## ordered GaP₀.₄As₀.₆ (I4̄m2, No. 119)
r2SCAN+D3(BJ) results
calculated band gap: 1.5 eV
measured: GaP0.4As0.6 (alloy, F-43m): band gap = 1.91 eV (300 K)

## rutile SnO₂ (P4₂/mnm, No. 136), -0.75% biaxial strain in the (100) plane
SCAN results
calculated band gap: 1.8 eV
measured: unstrained SnO2 (rutile, P42/mnm): band gap = 3.5 eV

## Ir3Pt (R-3m)
HSE03 results
calculated band gap: 0.0 eV

## InAl₄GaN₆ (Cm, No. 8)
r²SCAN results
calculated band gap: 3.3 eV

## MoTe2 (P-6m2), +3% biaxial strain in the (0001) plane
r2SCAN+rVV10 results
calculated band gap: 0.8 eV
measured: unstrained MoTe2 (P63/mmc): band gap = 1.0 eV (indirect, bulk)

## HfSiC₂ (Pmc2₁, No. 26), -2.4% biaxial strain in the (001) plane
HSE06 results
calculated band gap: 1.0 eV

## ScZn3InO6 (R3m), at 4 GPa
GW (G0W0@r2SCAN) results
calculated band gap: 3.2 eV

## chalcopyrite CuGaTe₂, +1% uniaxial strain along [100]
HISS+SOC results
calculated band gap: 1.5 eV
measured: unstrained CuGaTe2 (chalcopyrite, I-42d): band gap = 1.23 eV

## zinc-blende InSb
HISS results
calculated band gap: 0.8 eV
measured: band gap = 0.18 eV (sphalerite, at Γ)

## L12 CrPt₃, +1.5% biaxial strain in the (001) plane, other dimensions held
WC results
calculated band gap: 0.0 eV

## TaW4 (R-3m)
HISS results
calculated band gap: 0.0 eV

## Na₂AgSb (Cmcm, No. 63)
mBJ results
calculated band gap: 1.4 eV

## InGa₆As₅Sb₂ (Imm2, No. 44), +2% biaxial strain in the (001) plane
HSE06 results
calculated band gap: 0.5 eV

## Na₅Sn₂ (R3̄m, No. 166)
optB86b-vdW results
calculated band gap: 0.0 eV

## 1T-PdSe2 (P-3m1), -1% uniaxial strain along [0001]
WC results
calculated band gap: 0.0 eV
measured: unstrained PdSe2 (layered pentagonal, Pbca): band gap = 0.49 eV (300 K, photoconductor spectral response)

## Ca₂NI (P6₃/mmc, No. 194)
GGA-PBEsol results
calculated band gap: 2.2 eV

## TiPd₆In (P4/mmm, No. 123)
optB88-vdW results
calculated band gap: 0.0 eV

## Ta₂WAl₉ (Fmmm, No. 69)
HSE06 results
calculated band gap: 0.0 eV

## InSbNAs (R3m)
GGA-PBEsol results
calculated band gap: 0.0 eV

## SnSi₂CGe₂ (P3m1, No. 156)
r2SCAN+SOC results
calculated band gap: 0.0 eV

## SnC (Imm2, No. 44)
HSE06 results
calculated band gap: 0.0 eV

## Mg2Pb3S5 (R-3m), +1% uniaxial strain along [1-100]
PBEsol0 results
calculated band gap: 1.2 eV

## Hf₃S₃SeTe₂ (P31m, No. 157), +3.38% shear strain between [11-20] and [0001]
r2SCAN+SOC results
calculated band gap: 0.2 eV

## KLiS (P6̄m2, No. 187)
LDA results
calculated band gap: 2.3 eV